DFT results

According to PET-OMAD-S (machine-learned potential), Ag2ZnSiS4 (Pc) (+3% uniaxial strain along [010]) has a strain-induced change in total energy of 3.252 meV atom⁻¹ and a longitudinal stress in uniaxial tension (+) or compression (−) of 1.752 GPa.
Experimentally, HoAl2 (Fd-3m) has a saturation moment per atom of 3.05 μB (single crystal, 2 K, magnetization). At the PBEsol+SOC level, HoAl2 (Fd-3m) (remark: not the ground state) shows a magnetic moment of 1.18 μB/atom.
According to optB86b-vdW, Nb2VPt (P42/mmc) (spins ferromagnetic) has a mean density of states in a window of roughly ±0.4 eV centred on E_F of 1.168 states/eV per atom, a degree of spin polarisation around E_F of 3.77 % and a largest local spin magnetic moment μ_spin of 0.217 Bohr magnetons.
According to PET-OMat-S (machine-learned potential), CsTlLi2Br4 (I-42m) has a formation energy of -1.47 eV atom⁻¹.
According to optB88-vdW, La2Pt3Zn3 (#38) has a formation energy of -0.76 eV atom⁻¹.
According to WC, NaCrS2 (#164) (remark: doubtful: it includes the strain energy of another functional's geometry) has a formation energy of -0.97 eV atom⁻¹.
According to vdW-DF-C09, MgSc2Ir (P4/mmm) (-0.5% biaxial strain in the (110) plane) has a mean density of states in a window of roughly ±0.2 eV centred on E_F of 0.617 states/eV per atom, a mean magnitude of the group velocity on the Fermi surface of 3.871 10⁵ m/s, a strain-induced change in total energy of 0.381 meV atom⁻¹ and an average in-plane stress (σ_xx + σ_yy)/2 (tensile > 0) of -0.553 GPa.
At the EAM (force field) level, Ni2Ag3Cu2 (#12) shows a volume of 14.3 Å³ per atom.
At the r2SCAN+D4 level, CsSrP (#129) shows a volume of 38.8 Å³ per atom.
According to r2SCAN, ScPd8 (#139) has a formation energy of -0.43 eV atom⁻¹.
According to OFR2, Ti5Al2C2N (R-3m) has a mean density of states in a window of roughly ±0.2 eV centred on E_F of 0.408 states/eV per atom.
At the PET-OMat-S (machine-learned potential) level, Ti2TaMoRh2 (#99) (remark: without LO-TO splitting) shows a highest-frequency Γ mode without LO–TO splitting of 244 cm^-1.